Q: What does rev-vdW-DF2 give for substitutional platinum on the nickel site in Ni₃Mg₂B (R3̄m) (1-in-12 replacement) (remark: doubtful: it includes the strain energy of another functional's geometry)?
A: The ΔE_sub is -0.8 eV.

Q: What does rev-vdW-DF2 give for a (110) film of Pt₂YMg (~7 Å thick, outermost Mg replaced by Cd)?
A: The density of states N(E) averaged over approximately E_F ± 0.2 eV is 0.270 states/eV per atom.

Task: estimate the EAM (force field) result for CuPt₄ (I4/m).
Answer: bulk modulus B 273 GPa

Q: What does r²SCAN give for cesium sodium iron chloride double perovskite?
A: The highest spin magnetic moment among all atomic sites is 4.072 Bohr magnetons.
When it is measured, the ordered moment is 3.4 μB (for Fe, 1.5 K, neutron powder diffraction).